magnetite (Fe3O4): theory against experiment

Highest zone-center phonon (calculated without LO-TO splitting): lab: 668 cm⁻¹ (inverse spinel, A1g Raman mode, Raman spectroscopy); 664.9 cm⁻¹ (magnetite, A1g Raman mode, Lorentzian fit, Raman spectroscopy); 670 cm⁻¹ (cubic spinel (above Verwey transition), single crystal, 150 K, polarized Raman scattering) | calculated: DFT-PBEsol 624 cm⁻¹; DFT-r2SCAN 618.7 cm⁻¹; optB88-vdW 611 cm⁻¹; DFT-PBE 599 cm⁻¹; PET-OMat, harmonic, on a structure that the potential relaxed and DFT didn't 913 cm⁻¹; RPBE 581 cm⁻¹; r²SCAN+rVV10 669 cm⁻¹; rev-vdW-DF2 613 cm⁻¹; SevenNet-0 (machine-learned potential) 560.8 cm⁻¹; PBE+U 632 cm⁻¹; PBEsol, harmonic, on the crystal relaxed again in that 625 cm⁻¹; BEEF-vdW 594 cm⁻¹; vdW-DF-cx 624 cm⁻¹; DFT (LDA) 641 cm⁻¹
Lattice constant a: lab: 8.39 Å (spinel, 293 K); 8.397 Å (inverse spinel, X-ray diffraction); 8.396 Å (spinel, powder, crystallite size 95 nm, X-ray diffraction); 8.397 Å (magnetite, stoichiometric composition) | calculated: DFT-HSE06 8.414 Å; optB86b-vdW 8.322 Å; DFT-PBE 8.391 Å; LAK 8.451 Å; PBE0 8.413 Å; DFT-PBEsol 8.267 Å; RPBE 8.482 Å; r²SCANh 8.381 Å; vdW-DF-cx 8.294 Å; rVV10 8.415 Å; DFT-r2SCAN 8.354 Å; DFT (LDA) 8.114 Å; BEEF-vdW 8.451 Å; r²SCAN+rVV10 8.332 Å